First-principles data

Formula; Symmetry; Case; Theory; Remark; Result; observed
ScKBr4; No. 65; shear strain of +4.5% between the [001] and [100] directions; PBE0; -; computed band gap 4.5 eV; -
GeSi2; No. 8; -; RPBE; -; computed band gap 0.7 eV; -
VTiO3; No. 161; (10-10) biaxial strain, ε = +2%; r²SCAN; -; "lattice constant c 14.32 Å; density 4.652 g/cm³; mean distance to the nearest neighbour 1.958 Å; shortest distance from O to its first shell of neighbours 1.930 Å; longest distance from O to its first shell of neighbours 2.137 Å; strain normal to the (10-10) plane -1.960 %"; -
CdCr2Te4; Fd-3m; -; SevenNet-l3i5 (machine-learned potential); -; bulk modulus 52 GPa; -
HfTi4CN4; No. 160; -; PET-OMAD-S (machine-learned potential); -; "shear modulus (Hill average) 164.9 GPa; Young's modulus (Hill average) 406.0 GPa; elastic constant C11 454.5 GPa; elastic constant C12 123.5 GPa; elastic constant C13 168.6 GPa; elastic constant C33 435.0 GPa"; -
Pb2Si4C3Ge3; No. 156; -; optB88-vdW; doubtful: it includes the strain energy of another functional's geometry; formation energy 0.5 eV/atom; -
NbTaNa2O6; No. 38; -; PBE; -; mean electron effective mass 0.49 m_e; -
Sn6Mn6Hf; No. 191; spins antiparallel between neighbouring (0001) planes; MS2; -; "density of states within about 0.4 eV of the Fermi level 0.583 states/eV per atom; largest spin moment on one atom 2.631 μB"; Sn6Mn6Hf (P6/mmm): ordered moment 2.18 μB (powder, for Mn, 2 K, neutron diffraction)